Task: estimate the HSE06+D4 result for a two-dimensional (2D) nanosheet of tetragonal lithium hydroxide (P4/nmm) (1L nanosheet).
Answer: IP 6.29 eV

Task: estimate the MACE-MPA-0 (machine-learned potential) result for orthorhombic AuCuSn8 (C222).
Answer: lowest optical-branch frequency at the BZ center (negative for an imaginary mode) 19.41 cm-1

Q: What does PET-MAD-S 1.6 (machine-learned potential) give for a two-dimensional (2D) nanosheet of ordered Hf0.5Zr0.5STe0.25Se0.75?
A: The mixing enthalpy ΔH_mix with respect to HfZrS2Se2 and HfZrS2Te2 in the same 2D structure is -0.798 meV per atom.

Task: estimate the DFT-LDA result for orthorhombic TaW (Cmmm).
Answer: DOS within ~0.2 eV of EF 0.657 states/eV per atom and average band velocity magnitude at EF 7.142 10⁵ m/s

Task: estimate the DFT (PBE) result for hexagonal TaSiC2 (P63mc).
Answer: cell parameter a 3.212 Å and c-axis lattice parameter 11.13 Å

Task: estimate the DFT (PBEsol) result for triclinic ordered Li3SbSe2.5S0.5 (P1).
Answer: density 3.885 g/cm3, avg. NN distance rNN 2.539 Å, cell parameter a 7.303 Å, unit-cell edge length b 7.305 Å, c-axis lattice parameter 7.794 Å and average distance from S to its 5 nearest neighbors 2.497 Å

Task: estimate the DFT (r2SCAN) result for a substitutional Co impurity at the Ni site (CoNi) (next to 3 Au, 1 Cu, 6 Ni and 4 Sn) in rhombohedral Ni4AuCuSn2 (R-3m) (25% Co-doped).
Answer: cell parameter a 4.249 Å, c-axis lattice parameter 20.95 Å, mean dopant–neighbour distance over the 14 closest atoms 2.803 Å and relative change in volume per atom -0.434 %

Q: What does vdW-DF-cx give for a neutral Te vacancy in Mo2Se3Te (P3m1) (24-atom cell, from the pure elements) (remark: doubtful: it includes the strain energy of another functional's geometry)?
A: The formation energy E_f is 2.35 eV.

Q: What does DFT (PBE) give for a neutral Hf-on-Zr antisite defect (HfZr) in a sheet of ordered Hf0.5Zr0.5S2 (simulation box of 36 atoms)?
A: The IP is 6.34 eV.

Q: What does DFT (PBE) give for trigonal GeSi4C (P3m1) (remark: without LO-TO splitting)?
A: The highest Γ-point phonon frequency is 734 cm-1.

Q: What does rVV10 give for a (001) slab of monoclinic AlCu (C2/m) (t_film = 21.6 Å) (remark: doubtful: it includes the strain energy of another functional's geometry)?
A: The E_surf is 1.18 J/m^2.

Q: What does WC give for a (100) slab of orthorhombic ZrPtSi2 (Pmn21) (t_film = 8.1 Å)?
A: The DOS within ~0.2 eV of EF is 0.376 states/eV per atom.

Task: estimate the PBE+D3(BJ) result for a two-dimensional (2D) nanosheet of hexagonal ordered AlSe0.5S0.5 (P63mc) (number of layers: 3).
Answer: hole effective mass (harmonic mean over directions) 5.411 m₀

Task: estimate the r2SCAN+D3(BJ) result for a neutral S-on-Se antisite in HfZrS2Se2 (P-3m1) (24-atom cell).
Answer: mean outward relaxation of the nearest neighbours around the defect -0.024 Å and largest displacement magnitude among host-lattice atoms 0.024 Å

Q: What does DFT-LDA give for the neutral W vacancy (VW) in 2H-tungsten diselenide (P63/mmc) (simulation box of 24 atoms) (remark: doubtful: the moment doesn't fit the electron count, so bands are partly filled on this k-mesh)?
A: The total spin moment per cell is 0.569 μB and the largest atomic spin magnetic moment is 0.048 μB.

Q: What does DFT (PBE) give for a (100) slab of B27 titanium monosilicide (t_film = 9.8 Å)?
A: The E_surf is 2.31 J/m^2.

Q: What does MACE-MPA-0 (machine-learned potential) give for monoclinic Ge3SSeTe (Cm)?
A: The bulk modulus B is 30 GPa.

Q: What does rSCAN give for a substitutional Ta impurity at the Nb site (TaNb) in rhombohedral NbW4 (R-3m) (14.3% Ta-doped)?
A: The DOS within ~0.4 eV of EF is 0.390 states/eV per atom.

Q: What does PBE+D3(BJ) give for monoclinic ordered Cd0.375Mg0.375Zn0.25S0.625Se0.375 (Cm)?
A: The computed bandgap is 1.55 eV.

Task: estimate the DFT (r2SCAN) result for triclinic Sn6GeSi5 (P1).
Answer: cell parameter a 4.236 Å, unit-cell edge length b 7.408 Å and c-axis lattice parameter 11.28 Å

Experimentally, InSe (layered, R3m) has an electron affinity of 4.45 eV (few layers).
Q: What does PBE+D3 give for a two-dimensional (2D) nanosheet of rhombohedral indium monoselenide (R3m) (number of layers: 3)?
A: The CBM depth below vacuum is 4.66 eV.

Q: What does WC give for HgInGaTe4 (I-4)?
A: The cell volume per atom is 32.8 Å³ per atom.

Q: What does PET-OMAD-S (machine-learned potential) give for WMo (P4/mmm)?
A: The formation energy from the elements is 0.00 eV/atom.

Task: estimate the DFT (r2SCAN) result for a substitutional Ru atom (RuFe) in bcc iron (1/32 substitution).
Answer: DOS within ~0.4 eV of EF 0.726 states/eV per atom, electron spin polarization in an energy window around EF -26.88 %, total spin moment per cell 79.43 μB and largest atomic spin magnetic moment 2.692 μB

Task: estimate the DFT (r2SCAN) result for InGaAl2Sb4 (P222) (remark: doubtful: it includes the strain energy of another functional's geometry).
Answer: formation energy from the elements 0.06 eV/atom

Task: estimate the DFT (PBE) result for monoclinic NbWTi2O8 (Pm).
Answer: DOS within ~0.4 eV of EF 0.417 states/eV per atom

Task: estimate the r2SCAN+D3(BJ) result for a sheet of Zr2SnPtS8 (C2/m) (1 layer).
Answer: avg. NN distance rNN 2.470 Å, geometric thickness (center to center of the outermost atoms) 2.980 Å, cell parameter a 7.245 Å and unit-cell edge length b 12.47 Å

Task: estimate the DFT (r2SCAN) result for a slab model of the (111) surface of magnesium stannide (ca. 12 Å thick, outermost magnesium exchanged for mercury).
Answer: computed bandgap 0.00 eV

Q: What does PBEsol+D3(BJ) give for the (10-11) surface of hcp Cu (P63/mmc) (7.9 Å film)?
A: The DOS within ~0.2 eV of EF is 0.343 states/eV per atom.

Task: estimate the DFT (PBEsol) result for the neutral Mo vacancy (VMo) in cubic Mo6PtAl (Pm-3) (simulation box of 32 atoms).
Answer: DOS within ~0.4 eV of EF 0.759 states/eV per atom

Q: What does DFT (PBEsol) give for the neutral Ti vacancy (VTi) in a sheet of TiZrPTe2 (simulation box of 35 atoms)?
A: The geometric thickness (center to center of the outermost atoms) is 6.484 Å, the mean outward relaxation of the nearest neighbours around the defect is -0.057 Å and the largest displacement magnitude among host-lattice atoms is 0.085 Å.

Q: What does DFT (r2SCAN) give for monoclinic ordered Ba0.5Sr0.5TeO3 (Pm) (remark: doubtful: it includes the strain energy of another functional's geometry)?
A: The formation energy from the elements is -2.13 eV/atom.